First-principles data

C15 Co2Ti (space group Fd-3m, No. 227), Fe_Co, site fraction 1/16 | PBEsol (remark: doubtful) | total spin moment per cell 1.21 Bohr magnetons
PbTe (space group Cmcm) | r2SCAN-L | mean atomic volume 35.6 Å³ per atom [expt.: PbTe (Fm-3m): volume = 29.18 Å³/atom (diffraction)]